Simulation summary

rSCAN gives rhombohedral Co7NiSi8 in #146 a density of states within about 0.4 eV of the Fermi energy of 0.286 states/eV per atom. PBEsol gives rhombohedral Zn3InGaO6 in #160 (biaxially strained by +2.4% in the (0001) plane) (remark: doubtful: the differences between the cells may be largely numerical noise or rounding) an electron effective mass of 0.17 mₑ. Experiment gives unstrained Zn3InGaO6 (R-3m) an electron mass of 0.2 m_e (Seebeck coefficient against carrier density). PBEsol gives monoclinic TaNbO5 in #6 (biaxially strained by -1% in the (010) plane) a theoretical VBM–CBM gap of 1.65 eV. WC gives an atomically thin sheet of CdI2 (biaxial strain ε∥ = +1.5%) an E_strain of 2.692 meV/atom and a mean in-plane stress (σxx + σyy)/2 (negative in compression) of 0.529 N/m. PBEsol predicts that Ga2Al2GeO8 in Cm (-1% uniaxial strain along [001]) has a theoretical Eg (direct) of 3.037 eV. PBE+D3 gives CuAlO2 in P3m1 a theoretical VBM–CBM gap of 0.00 eV. PBE+D3(BJ) gives trigonal Tl2Al2SSe3 in #156 an atomic volume of 26.2 A^3/atom. PET-OMat-S (machine-learned potential) predicts that tetragonal CeCu2Ge2 in #139 (biaxially strained by +0.75% in the (001) plane) has an atomic volume of 17.7 A^3/atom. MACE-MPA-0 (machine-learned potential) predicts that cubic MoPdSi in #216 has a polycrystalline longitudinal sound velocity of 5.588 km/s, a polycrystalline transverse sound velocity of 2.437 km/s and a Debye temperature from elastic wave velocities of 322.5 K. MACE-MPA-0 (machine-learned potential) gives YAgO2 in P-6m2 (started as P-6m2) an atomic volume of 16.3 A^3/atom. PBE predicts that tetragonal ZrAgSi2 in #129 has an atomic volume of 17.2 A^3/atom. PBE+D3(BJ) predicts that orthorhombic SiSe2 in #72 (biaxially strained by -1.5% in the (100) plane) has an atomic volume of 26.4 A^3/atom. In experiments on unstrained SiSe2 (Ibam), the volume is 28.25 Å³/atom (diffraction). GW (G0W0 from PBE) predicts that cubic TiPtGe in #216 (cell parameters taken from HfPtGe) has a theoretical VBM–CBM gap of 1.09 eV. optB88-vdW gives trigonal KAlMo2O8 in #164 (at 1.5 GPa) a theoretical Eg (direct) of 3.685 eV. PET-OMAD-S+D3(BJ) (machine-learned potential) gives monoclinic InSc3O6 in #6 (at 8 GPa) an atomic volume of 11.7 A^3/atom. rSCAN gives Ag6GaSb in Pmm2 a density of states within about 0.2 eV of the Fermi energy of 0.273 states/eV per atom.